Calculations on the (11-20) surface of Ag2BrI [R3m] (4.5 Å film) with PBEsol yield an electron affinity (EA) of 3.45 eV.

Calculations on Ag6NbVO8 [C2] with PBEsol yield a mass density of 6.618 g/cm^3, a mean distance to the closest neighbouring atom of 1.935 angstrom, an a of 9.857 angstrom, a unit-cell parameter b of 5.020 angstrom, a unit cell dimension c of 10.34 angstrom and a conventional unit cell angle β of 115.7 deg.

Calculations on Ta substituting for Nb in NbWS4 [R3m] (1 in 4) with PBE+D3(BJ) yield an a of 3.228 angstrom, a unit cell dimension c of 35.48 angstrom, a mean dopant-site bond length (CN = 6) of 2.446 angstrom and a relative variation of the volume per atom of 0.157 %.

With PBE+D3(BJ), we obtain for Sn4S4Te3Se [#156] a volume of 25.9 Å³/atom.

With PBEsol, we obtain for PbCdTe2 [#166] (remark: without LO-TO splitting) a highest Γ-point phonon frequency of 113 cm⁻¹.

Calculations on a (11-20) film of ordered InP0.5Sb0.5 (t_film ≈ 9 Å, surface ∥ parent {110}_cubic, outermost Sb → Bi) with revPBE+D3(BJ) yield a calculated bandgap energy of 0.89 eV.

Calculations on Cu3SbSe4 [I-42m] with r²SCAN yield a volume of 22.6 Å³/atom. As measured, it has a volume of 22.59 Å³/atom (diffraction).

With PBE0@PBE, we obtain for alpha-molybdenum trioxide [#62] a calculated bandgap energy of 4.03 eV. In experiments on it, the band gap is 2.9 eV (crystalline).

With PBE, we obtain for Au5Ag [C2/m] a heat of formation of -0.03 eV per atom.

With PBEsol, we obtain for 2H-gallium antimonide (remark: doubtful: the gap is so narrow that the bands may be crossed or inverted) a calculated bandgap energy of 0.02 eV. In the lab, GaSb (P63mc) shows a band gap of 0.84 eV (nanostructure, monochromated valence EELS onset).

Calculations on a sheet of platinum diselenide with LAK yield a calculated bandgap energy of 1.67 eV.

With optB88-vdW, we obtain for Pt3Ni5Si8 [#8] an electronic density of states near the Fermi level (within about 0.4 eV) of 0.312 states/eV per atom.

Calculations on the (11-20) TiMoC surface [#156] (4.5 Å slab) with PBEsol yield an electronic density of states near the Fermi level (within about 0.2 eV) of 0.826 states/eV per atom.

Calculations on potassium substituting for rubidium (site 2 of 3) in CuRb<sub>3</sub>O<sub>2</sub> [P2<sub>1</sub>/c] (site fraction 1/12) with PBEsol yield a substitution energy of -0.05 eV.

With PBEsol, we obtain for the (10-10) surface of MgAl [R-3m] (8.8 Å film) (remark: doubtful: it includes the strain energy of another functional's geometry) a surface energy of 0.82 J m-2.

Calculations on FeCu4Al5 [P4/mmm] with r²SCAN yield an electronic density of states near the Fermi level (within about 0.2 eV) of 0.195 states/eV per atom.

Calculations on V2TaNbO8 [Imm2] with PBEsol yield an electronic density of states near the Fermi level (within about 0.4 eV) of 0.382 states/eV per atom, a spin polarization around the Fermi energy of 83.13 %, a largest single-site spin moment (m_max) of 1.682 Bohr magnetons and an energy relative to the composition-weighted average of VNbO4 and VTaO4 in their I41md forms of 0.063 meV per atom.

With PET-OMAD-S (machine-learned potential), we obtain for ordered PbSi1.5Ge2.5 [#44] a volume of 24.8 Å³/atom.

With PBE, we obtain for a sheet of epsilon-gallium telluride [#187] (1 layer thick) an electron affinity (EA) of 3.81 eV.

Calculations on the (11-20) SnGeSeTe surface [#160] (8.3 Å slab) with LDA yield an E_vac − E_VBM of 4.88 eV.

With PBE, we obtain for Mo2WO9 [#65] a bulk elastic modulus of 166 GPa.

Calculations on a lead substitutional on gallium (PbGa) in InGaAsSb [#25] (1 in every 8 substituted) with MACE-MPA-0 (machine-learned potential) yield a substitution energy of 0.81 eV.

With LDA, we obtain for nickel monoaluminide [#166] an electronic density of states near the Fermi level (within about 0.2 eV) of 0.383 states/eV per atom and a mean Fermi velocity ⟨vF⟩ of 6.460 10⁵ m/s.

Calculations on the (010) surface of Hg6SeTe5 [Cm] (20.5 Å film) with PBEsol yield an electron affinity (EA) of 4.82 eV.

With r²SCAN, we obtain for TiFeB2 [#31] (remark: not the ground state; doubtful: it includes the strain energy of another functional's geometry) a heat of formation of -0.59 eV per atom.

Calculations on a cobalt substitutional on iron (CoFe) in beta-iron monoboride [#62] (with 25% cobalt) with PBE yield an a of 5.368 angstrom, a unit-cell parameter b of 2.971 angstrom, a unit cell dimension c of 3.967 angstrom, a mean dopant-site bond length (CN = 7) of 2.118 angstrom and a relative variation of the volume per atom of -0.523 %.

Calculations on a sheet of Bi2Sb2SeTe5 with PBEsol yield an a of 4.245 angstrom, a unit-cell parameter b of 7.349 angstrom and an out-of-plane distance between the outermost atoms of 7.495 angstrom.

Calculations on a neutral O vacancy in MgZnO2 [P-4m2] (32-atom cell) with LDA yield a calculated width of the largest electronic gap close to EF of 2.209 eV and a calculated HOMO-LUMO gap of 2.209 eV. Measurements on MgZnO2 (alloy, P63mc) find a band gap of 4.5 eV (film).

Calculations on BaCr2As2 [#139] with PBE yield an electronic density of states near the Fermi level (within about 0.4 eV) of 0.652 states/eV per atom and a largest single-site spin moment (m_max) of 2.524 Bohr magnetons. As measured, it has an ordered moment of 1.88 μB (for Cr, at 2 K, by neutron diffraction, on a powder).

With PBE, we obtain for a barium substitutional on lanthanum (BaLa) in CaCu5-type lanthanum pentanickel (with 16.7% barium) an electronic density of states near the Fermi level (within about 0.4 eV) of 1.139 states/eV per atom, a spin polarization around the Fermi energy of -36.16 %, a total spin moment ms of the cell of 9.028 Bohr magnetons and a largest single-site spin moment (m_max) of 0.369 Bohr magnetons.

Calculations on the (11-20) GaAl2N3 surface [#164] (7.3 Å slab) with PBEsol yield a surface energy of 2.90 J m-2.

With PBEsol, we obtain for TaNbCN [#156] an electronic density of states near the Fermi level (within about 0.4 eV) of 0.372 states/eV per atom.